{"compound": "Hf2 N4 Ti1 W1", "space_group": "P2/m", "method": "PBE", "crystal density [g/cm3]": 12.41, "average nearest-neighbor distance ⟨dNN⟩ [Å]": 2.192, "a [Å]": 5.344, "cell parameter along the b axis [Å]": 3.136, "cell length c [Å]": 5.469, "interaxial angle β in the conventional cell [°]": 109.7}
{"compound": "C5 Nb3 W3", "space_group": "Cm", "system": "uniaxially strained by +2.4% along [100], zero transverse strain", "method": "PBE", "N(E) within ~0.4 eV of EF [states/eV per atom]": 0.416, "strain-induced change in total energy [meV per atom]": 8.092, "applied uniaxial stress (σ > 0 for tension) [GPa]": 9.574}
{"compound": "Ge1 In2 S2 Te2", "space_group": "R3m", "system": "at a pressure of 1.5 GPa", "method": "rVV10", "average volume per atom [Å3/atom]": 25.9}
{"compound": "Ge2 In1 Ta1 Te8", "space_group": "Cm", "system": "+1.5% uniaxial strain parallel to [010]", "method": "PBE+D3(BJ)", "longest In bond length in the first coordination shell [Å]": 2.990, "mean strain normal to the load axis [%]": -0.432}
{"compound": "Ag1 Ga2 Ti1", "space_group": "Fm3̄m", "method": "PBE", "remark": "without LO-TO splitting", "maximum zone-center phonon frequency (no LO-TO splitting) [cm⁻¹]": 190}
{"compound": "Ga1 In5 N6", "space_group": "P3m1", "system": "+2.4% uniaxial strain parallel to [0001]", "method": "PBEsol", "strain-induced change in total energy [meV per atom]": 5.296, "applied uniaxial stress (σ > 0 for tension) [GPa]": 4.967}
{"compound": "In1 Li3 Se2", "space_group": "Cmme", "method": "mBJ", "remark": "doubtful: so small a gap may close between the k-points", "theoretical energy gap [eV]": 0.07}
{"compound": "hexagonal WC", "space_group": "P-6m2", "method": "MACE-MPA-0 (machine-learned potential)", "bulk elastic modulus [GPa]": 496, "lab value": "bulk modulus = 439 GPa (hexagonal)"}
{"compound": "zinc-blende InP", "space_group": "F-43m", "system": "-1% biaxial strain in the (001) plane", "method": "GFN1-xTB (tight binding)", "remark": "without LO-TO splitting", "maximum zone-center phonon frequency (no LO-TO splitting) [cm⁻¹]": 338, "lab value": "unstrained InP (zinc blende (B3), F-43m): highest zone-centre phonon = 306.9 cm⁻¹ (confocal micro-Raman)"}
{"compound": "Mo1 N4 Nb1 Ti2", "space_group": "P2/m", "system": "in the ZrTi₂NbN₄ lattice", "method": "LDA", "N(E) within ~0.2 eV of EF [states/eV per atom]": 0.504}
{"compound": "Mo1 Re1 S2 Se2", "system": "2D form, uniaxially strained in-plane by +1.5%, normal to a shortest lattice vector", "method": "PBE+SOC", "remark": "doubtful", "workfunction [eV]": 4.75}
{"compound": "Bi7 Cs3 Se12", "space_group": "Cm", "method": "r²SCAN", "theoretical energy gap [eV]": 0.85}
{"compound": "Au1 Ge1 Sc1", "space_group": "P6₃mc", "method": "PET-OMAD-S (machine-learned potential)", "average volume per atom [Å3/atom]": 18.2, "lab value": "volume = 18.34 Å³/atom (diffraction)"}
{"compound": "Br1 K1 O3", "space_group": "R3m", "system": "uniaxially strained by +2.4% along [11̄00], zero transverse strain", "method": "PBE0@PBE", "theoretical energy gap [eV]": 6.35}
{"compound": "Ge1 Ni2", "space_group": "Pnma", "system": "+1.5% (010) biaxial strain, out-of-plane dimension fixed", "method": "PBE", "theoretical energy gap [eV]": 0.00}
{"compound": "Nb1 Se4 Tl3", "space_group": "I4̄3m", "system": "in the Tl₃VSe₄ lattice", "method": "HSEsol", "theoretical energy gap [eV]": 2.66}